Compound; Symmetry; Case; Theory; Result; experiment
NbO8ScSi2; No. 119; -; DFT (PBE); volume 10.6 Å³/atom; -
CaZn5O6; P3m1; -; r2SCAN meta-GGA; electron effective mass 0.24 m_e; -
schiavinatoite (BNbO4); -; -; DFT (PBE); volume 9.1 Å³/atom; volume 8.81 Å³/atom (diffraction)
Co4NbTa; No. 187; spins ferromagnetic; DFT (PBE); "lattice constant a 4.767 Å; lattice constant c 7.729 Å; density 11.13 g/cm³; mean distance to the nearest neighbour 2.501 Å"; -
Sb2Sn3; No. 224; +2% biaxial strain in the (001) plane; DFT (PBE); "energy relative to the unstrained cell 1.389 meV/atom; mean in-plane stress, positive in tension 0.289 GPa"; -
CuGaNi4Se8; No. 216; -0.75% biaxial strain in the (110) plane; MACE-MPA-0 (machine-learned potential); "energy relative to the unstrained cell 0.795 meV/atom; mean in-plane stress, positive in tension -0.892 GPa"; -
Pb3SeTe2; No. 12; -; SCAN; theoretical smallest direct gap 0.771 eV; -
K2TaSbO6; Fm-3m; -; SevenNet-l3i5 (machine-learned potential); volume 13.0 Å³/atom; -
HgPb2Sn2Te5; No. 99; at 2 GPa; DFT (PBEsol); density of states within about 0.2 eV of the Fermi level 0.310 states/eV per atom; -
YSc4In3N8; Pm; -1% biaxial strain in the (001) plane; HSE06 hybrid DFT; theoretical band gap 2.25 eV; -
Al2C3Ti5; No. 166; -1% uniaxial strain along [1-100]; DFT (PBEsol); "lattice constant a 3.025 Å; lattice constant c 48.28 Å; density 4.262 g/cm³; mean distance to the nearest neighbour 2.234 Å; shortest distance from C to its first shell of neighbours 2.048 Å; longest distance from C to its first shell of neighbours 2.175 Å"; unstrained Al2C3Ti5 (R-3m): a = 3.064, c = 48.23 Å (powder, X-ray diffraction)
MoReS4; -; sheet, -1.6% biaxial strain in its plane; DFT (PBE); work function 4.51 eV; -